DFT results

Compound & Symmetry & Case & experiment & Method & Remark & Result \\
\hline
RbNbSe$_{3}$ & Pm & neutral niobium vacancy ($\mathrm{V_{Nb}}$), 30-atom cell & - & PBE0 & - & calculated widest gap near the Fermi level 0.887 eV; calculated gap between filled and empty levels 0.000 eV \\
ordered Ge$_{0.5}$Sn$_{0.25}$Si$_{0.25}$O$_{2}$ & P1 & - & - & PBEsol & - & density 3.399 g/cm³; mean distance to the nearest neighbour 1.717 Å; lattice constant a 5.168 Å; lattice constant b 5.212 Å; lattice constant c 8.746 Å; mean distance from Si to its 4 nearest neighbours 1.632 Å \\
wurtzite zinc monosulfide & - & (11$\bar{2}$0) surface plane, 5.7 Å film & ZnS (cubic, F-43m): electron affinity = 3.9 eV (298 K) & HSE06@PBE & - & electron affinity 3.05 eV \\
IrNiSi$_{2}$ & - & slab model of the (010) surface, about 12 Å thick (on the ordered crystal's own axes) & - & PBE & - & work function 4.68 eV \\
ordered Cd$_{0.5}$Hg$_{0.5}$Br$_{2}$ & - & two-dimensional crystal & - & PBEsol+D3(BJ) & - & ionization potential 6.94 eV \\
TiO2-II & Pbcn & Pd substituting for Ti, 1 in 8 & TiO2 (Pbcn): band gap = 3.18 eV (powder, nanostructure, valence-loss EELS and UV-VIS diffuse reflectance) & HSE06 & - & calculated widest gap near the Fermi level 2.706 eV; calculated gap between filled and empty levels 2.706 eV \\
AgGaNBr & R3m & silicon at the gallium position ($\mathrm{Si_{Ga}}$), 1 in 7 & - & PET-OMAD-S+D3(BJ) (machine-learned potential) & - & substitution energy -0.79 eV \\
Ir2Pt2GeSi3 & Pm & As substituting for Si (site 2 of 3), 16.7% As & - & LDA & - & density of states within about 0.4 eV of the Fermi level 0.215 states/eV per atom \\
rhombohedral diantimony tritelluride & R$\bar{3}$m & two-dimensional crystal, 1 layer & - & LDA & - & cleavage energy 0.35 J/m² \\
SnSSe & C2 & - & SnSSe (alloy, P-3m1): band gap = 1.59 eV (nanostructure, diffuse reflectance) & r2SCAN & - & calculated widest gap near the Fermi level 0.867 eV; calculated gap between filled and empty levels 0.867 eV \\
ordered Ta$_{0.5}$Nb$_{0.5}$VSe$_{5}$ & Cm & - & - & PBE & doubtful: the gap is so narrow that the bands may be inverted & hole mass (harmonic mean over directions) 1.557 m_e \\
ordered Ga$_{0.8}$Al$_{0.2}$N & I$\bar{4}$ & - & - & PBEsol & - & bulk modulus 191 GPa \\
β-trigermanium tetranitride & - & - & Ge3N4 (phase not stated): formation enthalpy = -0.0935 eV/atom (298 K) & PET-OMat-S (machine-learned potential) & - & formation energy -0.10 eV per atom \\
WC-type VN & P-6m2 & (11-20) surface, 6.8 Å film & - & WC & - & density of states within about 0.2 eV of the Fermi level 0.659 states/eV per atom \\
orthorhombic magnesium silicon nitride & - & neutral native silicon interstitial ($\mathrm{Si_{i}}$), 32-atom cell, from the pure elements & - & LDA & doubtful: it includes the strain energy of another functional's geometry & formation energy 8.00 eV \\
molybdenum sulfoselenide (MoSeS) & P$\bar{3}$m1 & two-dimensional crystal, 2 layers & - & PBE+D3(BJ) & - & mean distance to the nearest neighbour 2.446 Å; height between the outermost atoms 9.540 Å; mean spacing of the layers 6.354 Å \\
aluminium antimonide (AlSb) & F$\bar{4}$3m & - & static permittivity = 11.21 (cubic) & PBE & doubtful & static dielectric constant 13.5 \\
RuAsN & Pmn2$_{1}$ & (100) surface plane, 5.7 Å film & - & PBEsol & - & density of states within about 0.2 eV of the Fermi level 0.379 states/eV per atom \\
AgP$_{2}$BiSe$_{6}$ & R$\bar{3}$ & two-dimensional crystal, 2 layers & - & PBE+D3(BJ) & - & ionization potential 5.43 eV \\
LuF3 & P-3c1 & (0001) surface, 10.3 Å film & - & PBEsol & - & electron affinity 1.92 eV \\
TaCo2 & Fd-3m & Ni substituting for Co, 1 in 16 & - & r2SCAN+rVV10 & doubtful: it includes the strain energy of another functional's geometry & substitution energy -0.01 eV \\
Cu$_{4}$Al & R$\bar{3}$m & (10$\bar{1}$1) surface plane, 9.0 Å film & - & r2SCAN & - & work function 4.32 eV \\
YNbO4 & P2/c & (001) surface, 7.9 Å film & - & PW91 & - & ionization potential 7.07 eV \\
bridgmanite (magnesium metasilicate) & Pnma & neutral silicon vacancy ($\mathrm{V_{Si}}$), 40-atom cell & - & PBEsol+D3 & - & net spin moment of the cell 4 μB; largest spin moment on one atom 0.466 μB \\